Q: What does WC give for MgZnO2 (P3m1, trigonal) (remark: doubtful: it includes the strain energy of another functional's geometry)?
A: The energy relative to the Pmmn structure is 3.80 meV/atom.

Task: estimate the MACE-MPA-0 (machine-learned potential) result for GeSb2Te4 (R-3m, rhombohedral) (under biaxial strain of +1% in the (0001) plane).
Answer: volume 30.6 Å³ per atom

Q: What does PBE give for Mg15Tb6Fe8Ge (Fm-3m, cubic)?
A: The formation energy is 0.16 eV per atom.

Task: estimate the r²SCAN result for HgP4 (P41212, tetragonal) (remark: doubtful).
Answer: computed band gap 0.64 eV

Q: What does PBEsol give for Sn2GeSe3 (P-3m1, trigonal) (under biaxial strain of -3% in the (10-10) plane)?
A: The lattice constant c is 9.809 Å, the density is 6.331 g/cm³, the mean distance to the nearest neighbour is 2.852 Å, the shortest distance from Ge to its first shell of neighbours is 2.785 Å, the longest distance from Ge to its first shell of neighbours is 2.826 Å and the strain normal to the (10-10) plane is 3.068 %.

Q: What does EAM (force field) give for FePt3Co2 (Pmmm, orthorhombic)?
A: The lowest optical phonon at the zone centre (negative if imaginary) is 33.67 cm⁻¹.

Q: What does optB88-vdW give for Mo6FeSe8 (R-3)?
A: The computed band gap is 0.00 eV.

Q: What does PBE give for tetragonal BaFe2As2 (I4/mmm) (+3% uniaxial strain along [110]) (remark: doubtful)?
A: The lattice constant a is 4.023 Å, the lattice constant c is 12.37 Å, the density is 6.621 g/cm³, the mean distance to the nearest neighbour is 2.542 Å, the shortest distance from As to its first shell of neighbours is 2.329 Å and the longest distance from As to its first shell of neighbours is 2.329 Å.
In experiments on unstrained BaFe2As2 (ThCr2Si2 type, I4/mmm), a = 3.962, c = 13.017 Å (298 K).

Q: What does MACE-MPA-0 (machine-learned potential) give for Mg3SeTe2 (P3m1, trigonal)?
A: The elastic constant C44 is 11.06 GPa, the Poisson's ratio (Hill average) is 0.348, the longitudinal speed of sound in a polycrystal is 4.077 km/s, the transverse speed of sound in a polycrystal is 1.967 km/s and the elastic Debye temperature is 207.8 K.

Q: What does PBEsol give for CdZnSe2 (R3m, rhombohedral)?
A: The lowest optical phonon at the zone centre (negative if imaginary) is 39.95 cm⁻¹.

Task: estimate the HSE06@PBE result for MgZn2O3 (Cmc21, orthorhombic) (uniaxially strained by -1.6% along [010]).
Answer: computed band gap 3.11 eV
In experiments on MgZn2O3 (alloy, P63mc), the band gap is 3.99 eV (film, optical transmission).

Task: estimate the CHGNet 0.3.0 (machine-learned potential) result for 4H-BaRuO3 (P63/mmc) (+3% biaxial strain in the (0001) plane).
Answer: volume 14.5 Å³ per atom
Experiment gives unstrained BaRuO3 (R-3m) a volume of 13.78 Å³/atom (diffraction).

Task: estimate the rVV10 result for BN (P-6m2, hexagonal).
Answer: volume 6.1 Å³ per atom
Experiment gives BN (F-43m) a volume of 5.91 Å³/atom (diffraction).

Task: estimate the GW (G0W0 from LDA) result for rock-salt RbCl (at p = 4.5 GPa).
Answer: computed smallest direct gap 8.202 eV
Experimentally, RbCl (rocksalt, Fm-3m) at ambient pressure has a band gap of 8.2 eV (80 K, direct, Γ15(3/2)-Γ1 interband threshold, optical absorption).

Task: estimate the MACE-MPA-0 (machine-learned potential) result for Mg2Zn3O5 (Cm, monoclinic) (under biaxial strain of -2.4% in the (001) plane).
Answer: volume 12.1 Å³ per atom

Q: What does PET-MAD-S 1.6 (machine-learned potential) give for NbP (I41md, tetragonal) (under biaxial strain of +0.5% in the (100) plane)?
A: The energy relative to the unstrained cell is 0.718 meV/atom and the mean in-plane stress, positive in tension is 1.417 GPa.

Task: estimate the PBEsol result for Pb2ZrNbO6 (P4/mmm, tetragonal).
Answer: lattice constant a 4.093 Å, lattice constant c 8.180 Å, density 8.415 g/cm³, mean distance to the nearest neighbour 2.198 Å, shortest distance from Nb to its first shell of neighbours 1.987 Å and longest distance from Nb to its first shell of neighbours 2.047 Å

Q: What does RPBE give for CdZnS2 (P3m1, trigonal) (under biaxial strain of +1% in the (10-10) plane)?
A: The computed band gap is 1.42 eV.

Q: What does EAM (force field) give for Fe2Co2Pt3 (I4mm, tetragonal) (remark: doubtful: it relaxed to a cell whose proportions differ from the given one's by over 8%)?
A: The shear modulus (Hill average) is 51.86 GPa, the Young's modulus (Hill average) is 143.7 GPa, the elastic constant C11 is 313.6 GPa, the elastic constant C12 is 206.3 GPa, the elastic constant C13 is 212.9 GPa and the elastic constant C33 is 195.2 GPa.

Task: estimate the r2SCAN+rVV10 result for CdCl2-type NiCl2.
Answer: elastic constant C44 7.10 GPa, largest spin moment on one atom 1.591 μB and Poisson's ratio (Hill average) 0.259
Experimentally, NiCl2 (R-3m) has an ordered moment of 2.11 μB (for Ni).

Q: What does PBEsol give for Na3ScAs2 (Cmmm) (at 8 GPa)?
A: The density of states within about 0.2 eV of the Fermi level is 0.341 states/eV per atom.

Task: estimate the SCAN result for Ga2AsBi (P-4m2, tetragonal) (at p = 1.5 GPa).
Answer: density of states within about 0.2 eV of the Fermi level 0.382 states/eV per atom and mean Fermi velocity 10.59 10⁵ m/s

Task: estimate the GLLB-SC result for tetragonal perovskite PbTiO3 (uniaxially strained by +1.5% along [001]) (remark: doubtful).
Answer: electron effective mass 1.08 electron masses

Q: What does rVV10 give for NbWTe4 (P-6m2, hexagonal)?
A: The lowest optical phonon at the zone centre (negative if imaginary) is 21.16 cm⁻¹.